Calculated properties

At the SOGGA level, A15 SnMo$_{3}$ [Pm$\bar{3}$n] shows a density of states N(E) averaged over approximately E$_{F}$ ± 0.2 eV of 0.540 states/eV per atom, a Hill shear modulus of 117.3 GPa, a Young's modulus E in the Hill approximation of 302.9 GPa, an elastic constant C$_{11}$ of 442.9 GPa, an elastic constant C$_{12}$ of 140.4 GPa and an elastic constant C$_{44}$ of 98.94 GPa.

At the r²SCAN+rVV10 level, YbPt [Pm-3m] (+1.2% biaxial strain in the (111) plane) shows a volume of 19 Å³ per atom. Measurements on unstrained YbPt (Pnma) find a volume of 20.63 Å³/atom (diffraction).

At the r²SCAN+D3(BJ) level, C$_{10}$H$_{10}$Br$_{4}$N$_{2}$Pt [C2/m] (on the lattice of C10H10Cl4N2Pt) (remark: doubtful) shows a directionally averaged hole effective mass (harmonic mean) of 2.212 mₑ.

According to r²SCAN+rVV10, Ni12AlAs3 [P4/mmm] has a density of states N(E) averaged over approximately E$_{F}$ ± 0.4 eV of 0.752 states/eV per atom.